DFT results

Al₆N₅P (No. 187)
functional: PBE+D3(BJ)
mean atomic volume: 16.4 Å³/atom

GeSi2 (P3m1)
functional: GW (G0W0@PBE)
calculated bandgap energy: 0.92 eV

Hf₄TaC₅ (No. 166), (101̄0)-plane biaxial strain: +2%, cell clamped out of plane
functional: GGA-PBEsol
DOS within ~0.2 eV of EF: 0.214 states/eV per atom
⟨σ∥⟩ (tension positive): 12.38 GPa

TiSnS₄ (No. 164)
functional: r2SCAN+rVV10
remark: without LO-TO splitting
highest Γ-point phonon frequency: 380 cm⁻¹

Sr2TiSnO6 (P4/mmm)
functional: GGA-PBE
remark: doubtful: it includes the strain energy of another functional's geometry
formation energy: -2.63 eV per atom

spinel CdCr₂S₄
functional: PBE0
maximum local spin moment: 2.872 μB
experiment: ordered moment = 3 μB (normal cubic spinel, single crystal, for Cr, 2 K, SQUID magnetometry)

Hf₂ZrVN₄ (No. 65), at the lattice parameters of Hf₂ZrNbN₄
functional: GGA-PBEsol
net magnetic moment μ: 0.14 μ_B/atom

HfSi₂O₆ (No. 21)
functional: GGA-PBE
mean atomic volume: 17.1 Å³/atom

zinc-blende GaSb, 2 GPa
functional: HSE06
calculated smallest direct gap: 1.073 eV
experiment: GaSb (zincblende, F-43m) at ambient pressure: band gap = 0.7 eV (300 K)

Rb2GdAgCl6 (Fm-3m)
functional: PBE+U
net magnetic moment μ: 0.70 μ_B/atom

EuHo2S4 (Pnma)
functional: PBE+U
mean atomic volume: 24.3 Å³/atom

CoSi₂ (No. 225), at the lattice parameters of RuSi₂
functional: r²SCAN
DOS within ~0.2 eV of EF: 0.468 states/eV per atom
average Fermi velocity: 6.144 10⁵ m/s
maximum local spin moment: 0.000 μB